First-principles data

At the r²SCAN+rVV10 level, half-Heusler ScPdSb (F-43m) shows a cell volume per atom of 21.0 Å³/atom.
In experiments on BaFeO3 (R3m), the volume is 13.08 Å³/atom (293 K, diffraction). According to r²SCAN+U, BaFeO3 (#166) has a cell volume per atom of 13.4 Å³/atom.
According to r²SCAN+D4, Mo2Te3S (Cm) has a cell volume per atom of 24.6 Å³/atom.
At the DFT (r2SCAN) level, KAgAu2Zn2 (#65) shows a cell volume per atom of 20.6 Å³/atom.